Simulation summary

## Ag1 Cu8 Hg4 Se8 Si3 Te8 in C2
r2SCAN+rVV10 results
magnetic moment: 0.00 μB per atom

## Rh2 Sn7 Sr3 in Cmmm, (131)-oriented surface
r²SCAN results
surface energy: 0.71 J/m²

## Al1 C3 Mo2 Nb2 in P63/mmc, O at an interstitial site
r²SCAN results
binding energy of one added O atom: 3.76 eV
volume that one added O atom takes up: 3.2 Å³
change of the cell's net moment with one O atom added: 0.00 μB

## Hf1 N1 Zr1 in Pmn21
r²SCAN results
bulk modulus: 190 GPa

## Pt1 Sb1 Zn1 in F-43m
r²SCAN results
energy of the cheapest swap of two unlike atoms: 0.83 eV

## HgGaSbTe in R3m, interstitial Ag
a hydrogen-like model (on r2SCAN+rVV10's band mass) results
remark: a hydrogen-like estimate
defect's donor level, below the conduction-band bottom: 0.00 eV
defect's deepest level, from the nearer band edge: 0.00 eV

## chalcostibite-type copper antimony diselenide
DD-r2SCANH with spin-orbit coupling results
excess of the least direct gap over the band gap by DD-r2SCANH: 0.04 eV

## Ba1 Bi3 in Pm-3m
r²SCAN results
volume: 34.1 Å³ per atom

## Ga1 Ni2 O4 in Fd-3m, (100)-oriented surface
r²SCAN results
adsorption energy of whole NH3 in r2SCAN: -0.80 eV

## Ca8 H1 in Fm-3m, non-spin-polarized
r²SCAN results
volume: 37.0 Å³ per atom

## BaSrHfSnO6 in F-43m
r²SCAN results
magnetic moment: 0.00 μB per atom

## Magnéli phase tetravanadium heptoxide
r2SCAN+U results
density: 4.69 g/cm³
energy above competing phases: -1 meV/atom

## Ba4 O1 Zn1 in C2/m
r²SCAN results
calculated band gap: 0.00 eV

## Co1 Er1 Si2 in Cmcm
r²SCAN results
bulk modulus: 138 GPa

## Lu6 O12 W1 in R-3
HSE06 results
calculated band gap: 4.32 eV

## monoclinic lanthanum phosphate
r²SCAN results
formation energy: -3.30 eV per atom
expt.: formation enthalpy = -1994 kJ/mol, or -3.445 eV/atom (powder, 298 K, oxide melt solution calorimetry)